orthorhombic SiOS (space group No. 36)
functional: r2SCAN+rVV10
formation energy: -1.86 eV per atom

monoclinic tungstic oxide (WO3) (space group No. 14)
functional: r2SCAN+rVV10
volume: 12.7 Å³ per atom
lab value: WO3 (P4/nmm): volume 13.83 Å³/atom (diffraction)

rhombohedral In3Li2 (space group No. 166)
functional: DFT-r2SCAN
width of the hyperbolic range of photon energy: 0.00 eV
chroma C*: 1
lightness L*: 90
redness a*: -1
yellowness b*: 1
least plasma energy over polarisations: 5.12 eV

BaCu2Sb2 (space group P4/nmm)
functional: DFT-r2SCAN
width of the hyperbolic range of photon energy: 0.24 eV
chroma C*: 10
lightness L*: 69
redness a*: -3
yellowness b*: -9
least plasma energy over polarisations: 2.37 eV

Tl4Ta2Se11 (space group P-1)
functional: r2SCAN+rVV10
magnetic moment: 0.00 μB per atom

Aurivillius-phase SrBi2Ta2O9 (space group Cmc21)
functional: DFT-r2SCAN
volume: 13.8 Å³ per atom
lab value: volume 13.65 Å³/atom (diffraction)

orthorhombic HfCuKSe3 (space group No. 63)
functional: r2SCAN+rVV10
density: 6.13 g/cm³
cohesive energy: 4.60 eV/atom

rhombohedral HfHg2F6 (space group No. 160)
functional: DFT-r2SCAN
density: 5.98 g/cm³
energy above competing phases: 139 meV/atom
cohesive energy: 4.12 eV/atom

AgPbOBr (space group P4/nmm)
functional: r2SCAN+rVV10
formation energy: -0.85 eV per atom

CaPdBi (space group F-43m)
functional: DFT-PBE
volume: 26.4 Å³ per atom

tetragonal Ni2Lu5Sb (space group No. 140)
functional: r2SCAN+rVV10
magnetic moment: 0.00 μB per atom

orthorhombic HfCuTlSe3 (space group No. 63)
functional: DFT-HSE06
computed band gap: 1.25 eV

K2InSb2 (space group Pnma), temperature: 300, carriers: electrons, doping: 19
functional: AMSET in r2SCAN
mobility of electrons at 300 K by AMSET: 10 cm²/(V s)
Seebeck coefficient with 10¹⁹ electrons per cm³ at 300 K by AMSET: -363 μV/K

monoclinic WSb2O6 (space group No. 7)
functional: DFT-r2SCAN
density: 6.77 g/cm³
energy above competing phases: -22 meV/atom
cohesive energy: 5.18 eV/atom
lab value: WSb2O6 (tungstibite, P21212): density 6.9 g/cm³ (single crystal)

rhombohedral Ac2Sr2N3H (space group No. 166), temperature: 300
functional: PET-OMat, anharmonic (SCPH), static frequency at 300 K, on a structure that the potential relaxed and DFT didn't
static frequency of the lowest optical mode at Γ at 300 K by SCPH in a learned potential: 17 cm⁻¹

rock-salt CaSe (space group Fm-3m)
functional: PBEsol, Reuss's bound at 300 K
Reuss bulk modulus at 300 K by PBEsol: 49.5 GPa
lab value: bulk modulus 51 GPa (equation of state)